DFT results

| Crystal | Symmetry | System | Method | Remark | Result | observed |
|---|---|---|---|---|---|---|
| ScIr2Cd | Fm-3m, cubic | lattice fixed to that of ScIr2In | GGA-PBEsol | - | density of states within about 0.2 eV of the Fermi level 0.532 states/eV per atom; mean Fermi velocity 5.959 10⁵ m/s | - |
| Bi4As2Se3 | P-3m1, trigonal | - | HSE06+D3 | - | lattice constant a 4.156 Å; lattice constant c 16.75 Å; density 8.104 g/cm³; mean distance to the nearest neighbour 2.877 Å; shortest distance from Se to its first shell of neighbours 2.837 Å; longest distance from Se to its first shell of neighbours 3.074 Å | - |
| AgGaP2Se6 | P-31c | - | rev-vdW-DF2 | - | volume 24 Å³/atom | volume 23.44 Å³/atom (diffraction) |
| Ti2Ag3 | Cmcm, orthorhombic | - | GGA-PBEsol | - | volume 16 Å³/atom | - |
| Sc9Al3N2 | P-3m1 | +1.5% biaxial strain in the (0001) plane | r²SCAN | - | calculated band gap 0.0 eV | - |
| Sr2La2ZnW2O12 | R-3m, rhombohedral | - | r²SCAN | doubtful | hole mass (harmonic mean over directions) 1.425 m_e | - |
| Si4H8N2S2 | C2/c | - | DFT-LDA | doubtful: it includes the strain energy of another functional's geometry | formation energy -0.3 eV/atom | - |
| ordered RbTa0.75Nb0.25O3 | Im-3m, cubic | - | SevenNet-0 (machine-learned potential) | - | bulk modulus 182 GPa | - |
| Pd3Te8 | R-3, rhombohedral | at 4 gigapascals | MS0 | - | density of states within about 0.4 eV of the Fermi level 0.450 states/eV per atom | - |
| Co4AgNiAl2 | Cmmm | - | GGA-PBEsol | - | formation energy -0.1 eV/atom | - |
| Mn23B6 | Fm-3m, cubic | at 1.5 gigapascals | r²SCAN | doubtful | magnetic moment 1.0 μB/atom | - |
| YTaGe | P4/nmm | - | r2SCAN+rVV10 | doubtful: the average over energy may be far from the value at the Fermi level itself, and can even change the other way | density of states within about 0.2 eV of the Fermi level 0.924 states/eV per atom | - |
| Ta3C2 | Cmcm, orthorhombic | - | GGA-PBEsol | - | density 15.36 g/cm³; mean distance to the nearest neighbour 2.165 Å; lattice constant a 3.099 Å; lattice constant b 10.13 Å; lattice constant c 7.811 Å; mean distance from the Ta site to its 4 nearest neighbours 2.247 Å | - |
| Na3VTe4 | P-43m, cubic | - | HSE | - | density 2.411 g/cm³; mean distance to the nearest neighbour 2.728 Å; lattice constant a 7.572 Å; mean distance from the Na site to its 4 nearest neighbours 3.107 Å | - |
| TiMn2Fe5 | I4/mmm | - | r2SCAN+rVV10 | doubtful: it includes the strain energy of another functional's geometry | formation energy 0.1 eV/atom | - |
| Y3CoZn2 | P4/mmm, tetragonal | at 1 gigapascals | GGA-PBEsol | - | magnetic moment 0.1 μB/atom | - |
| C18H8B2N4O4 | P-1, triclinic | at 3 gigapascals | DFT-LDA | doubtful: the gap is so narrow that the bands may be inverted | hole mass (harmonic mean over directions) 0.855 m_e | - |
| rock salt YO | - | - | r²SCAN | - | volume 14 Å³/atom | - |
| RuCoAg2Al6 | P3m1 | on the lattice of RuCoCu2Al6 | GGA-PBEsol | - | density of states within about 0.2 eV of the Fermi level 0.315 states/eV per atom; shear modulus (Hill average) 83.14 GPa; Young's modulus (Hill average) 216.6 GPa; elastic constant C11 286.5 GPa; elastic constant C12 133.8 GPa; elastic constant C13 112.6 GPa | - |
| HfSn2SiO8 | Pmmn, orthorhombic | - | HSE | - | onset of strong absorption (10 per μm) 5.727 eV; reflectance at 589 nm 10.04 %; refractive index at 589 nm 1.927; extinction coefficient at 589 nm 0.000; refractive index at 193 nm 2.320; extinction coefficient at 193 nm 0.299 | - |
| MnRh5Cu2 | I4/mmm, tetragonal | biaxial ε_∥ = +0.8%, (100) plane | PET-OMat-S (machine-learned potential) | - | energy relative to the unstrained cell 1.317 meV/atom; mean in-plane stress, positive in tension 1.942 GPa | - |
| ReIr8 | I4/mmm, tetragonal | - | GGA-PBEsol | without LO-TO splitting | highest zone-center phonon 206 cm-1 | - |
| MgGeZnSe3 | P3m1, trigonal | - | SCAN+rVV10 | - | formation energy -0.7 eV/atom | - |
| 4H-ZnS | - | - | mBJ | - | calculated smallest direct gap 3.725 eV | band gap 3.85 eV (4H) |